DFT results

HfSSe (P3m1, trigonal) by LDA -> computed E_gap 0.48 eV
YSc3GaN5 (R3m), on the lattice of YSc3InN5 by PBE -> computed E_gap 0.47 eV
Ag2Cu2Al3 (I4mm), +1% biaxial strain in the (001) plane by r2SCAN -> computed E_gap 0.00 eV
AsNbO4 (Cmcm, orthorhombic) by HSE06 -> computed E_gap 2.33 eV
GaAlN2 (P3m1, trigonal), +3.6% uniaxial deformation along [1-100] by HSE06@PBE -> computed E_gap 3.63 eV
trirutile cobalt antimonate by LDA -> computed E_gap 0.00 eV; vs observed: optical gap 1.82 eV (powder, UV-visible spectroscopy)
Hf2ZrC3 (Cmcm), -2.4% biaxial strain in the (001) plane by r2SCAN -> computed E_gap 0.00 eV
Ni3Ag2Cu (P3m1) by PBE -> computed E_gap 0.00 eV
Mg2ZrSiO6 (R3, rhombohedral), in the unit cell of Mg2TiSiO6 by r²SCAN+rVV10 -> computed E_gap 5.50 eV
In3AlN4 (Pm, monoclinic) by PBE+D3 -> computed E_gap 0.29 eV
In2AlN3 (Cmc2_1, orthorhombic) by HSE06 -> computed E_gap 1.92 eV
rutile titania, +3% equibiaxial strain in (110) by HSE06 -> computed E_gap 3.32 eV; vs observed: unstrained TiO2 (rutile, P42/mnm): band gap 3.1 eV
LiPSe2 (C2/m) by rSCAN -> computed E_gap 0.20 eV
Se (P3121) by HSE06 -> computed E_gap 1.03 eV; vs observed: band gap 1.86 eV
zinc-blende cadmium sulphide (F-43m, cubic), +1.5% biaxial (111) strain at constant perpendicular cell length by PBEsol -> computed E_gap 0.91 eV; vs observed: unstrained CdS (sphalerite, F-43m): band gap 2.4 eV
In4PAs2Sb (Pmm2, orthorhombic), +2.4% biaxial (001) strain at constant perpendicular cell length by PBEsol -> computed E_gap 0.00 eV
Sr2BiTaO6 (Amm2, orthorhombic), P = 3 GPa by PBE -> computed E_gap 1.14 eV
Sn2GeSe6 (P-31m, trigonal), +1.2% equibiaxial strain in (0001) by rev-vdW-DF2 (remark: doubtful: the gap is so narrow that the bands may be crossed or inverted) -> computed E_gap 0.04 eV
Zn5S2Se2Te (I-4m2, tetragonal), +1% uniaxial deformation along [001] by PBEsol0 -> computed E_gap 2.70 eV
Cd2SSe (P3m1, trigonal), +2.25% equibiaxial strain in (0001) by HSE06@PBE -> computed E_gap 1.63 eV
B1 lead(II) telluride by HSE06 -> computed E_gap 1.04 eV; vs observed: band gap 0.29 eV (cubic, 300 K)
SiGe (Ama2, orthorhombic) by PBEsol -> computed E_gap 0.35 eV; vs observed: Si0.5Ge0.5 (alloy, amorphous): optical gap 1.45 eV (film, hydrogenated a-Si,Ge:H, about 50 at.% Ge, glow discharge, Tauc plot)
TiRuO3 (R3c), -2% biaxial strain in the (0001) plane by PBE -> computed E_gap 0.30 eV
Ti2CuAl (Pmmm, orthorhombic), +3% shear deformation between [001] and [100] by PBEsol -> computed E_gap 0.00 eV
bismuth(III) selenide (R-3m, rhombohedral) by HSEsol -> computed E_gap 0.00 eV; vs observed: band gap 0.27 eV (tetradymite, 298 K)
Zn2STe (P3m1), -2.25% biaxial strain in the (11-20) plane by HSE06@PBE -> computed E_gap 1.03 eV; vs observed: unstrained ZnS0.5Te0.5 (alloy): band gap 2.36 eV
Ga6P2AsSb3 (Pmm2, orthorhombic) by PBE0 -> computed E_gap 1.59 eV
SrSn2As2 (R-3m), -0.8% biaxial strain in the (0001) plane by HSE06+D3(BJ) (remark: doubtful: the step to a band edge, which was taken from another method's bands, may not hold here) -> computed E_gap 0.00 eV
Cd6Se5Te (R3, rhombohedral), +1% uniaxial deformation along [0001] by PBE0@PBE -> computed E_gap 2.07 eV
platinum diselenide, two-dimensional crystal by PW91 -> computed E_gap 1.34 eV
rhombohedral Al4C3 (R-3m), +4.5% biaxial strain in the (0001) plane, other dimensions held by HSE06 -> computed E_gap 2.03 eV; vs observed: unstrained Al4C3 (R-3m): band gap 3.0 eV (approximate value)
W2Mo2S3Se5 (P3m1, trigonal), -0.75% equibiaxial strain in (0001) by GFN1-xTB (tight binding) -> computed E_gap 0.85 eV